DFT results

[MS2] ordered Hf0.25Ti0.75Si (Pm, #6), (001)-plane biaxial strain: -3%: electronic DOS in a window of about ±0.2 eV centered on the Fermi energy = 0.289 states/eV per atom
[r2SCAN+rVV10] AgInSn2 (P-6m2, #187): calculated bandgap energy = 0.00 eV
[HSE06@PBE] perovskite YGaO3 (Pnma, #62): calculated bandgap energy = 5.61 eV
[PET-OMAD-S (machine-learned potential)] FeSeS (Pmn2_1, #31) (remark: without LO-TO splitting): maximum zone-center phonon frequency (no LO-TO splitting) = 399 cm^-1
[DFT (PBEsol)] Au4InBi (R3, #146), (0001)-plane biaxial strain: -3%: (0001) out-of-plane strain = 3.621 %
[PBE+rVV10L] TaZrTi2Si4 (Pmmm, #47): electronic DOS in a window of about ±0.2 eV centered on the Fermi energy = 0.567 states/eV per atom
[SCAN] PtPdAuCd (P2/m, #10) (remark: doubtful: it includes the strain energy of another functional's geometry): formation energy per atom = -0.22 eV per atom
[bond-order (force field)] hexagonal cadmium selenide, (0001)-plane biaxial strain: +1.6%: average volume per atom = 28.1 Å3/atom [experimental value: unstrained CdSe (P63mc): volume = 28.05 Å³/atom (diffraction)]
[DFT (LDA)] Ge3SiO8 (P2/m), +2% biaxial strain in the (100) plane: average electron effective mass = 0.27 m₀
[LAK] titanium carbide (TiC) (P6_3mc, #186): calculated minimum direct energy gap = 0.637 eV
[PBE+D3(BJ)] ordered InSe0.5S0.5 (R3m, #160), applied [1-100]–[0001] shear of +3.38%: softest optical mode frequency at q = 0 (negative if unstable) = 39.77 cm^-1
[PET-OMat-S (machine-learned potential)] beta-PtO2 (Pnnm), +1.2% biaxial strain in the (001) plane: energy difference ΔE with respect to the unstrained lattice = 3.190 meV/atom, average in-plane stress (tensile positive) = 3.768 GPa
[optB88-vdW] TaWMo2Se8 (P3m1, #156), (0001)-plane biaxial strain: +2%: electronic DOS in a window of about ±0.4 eV centered on the Fermi energy = 0.195 states/eV per atom
[non-SCC DFTB (tight binding)] silicon dicarbide (SiC2) (P-3m1, #164), (0001)-plane biaxial strain: +0.5%: average volume per atom = 9.4 Å3/atom
[PET-OMat-S (machine-learned potential)] VSnSe4, sheet, -2% uniaxial strain in its plane, at right angles to a shortest lattice vector: energy difference ΔE with respect to the unstrained lattice = 2.521 meV/atom, 2D uniaxial stress σ (positive in tension) = -1.032 N/m
[DFT (r2SCAN)] Ge2Bi2STe4 (Cm, #8): mh* (harmonic average over directions) = 0.336 m₀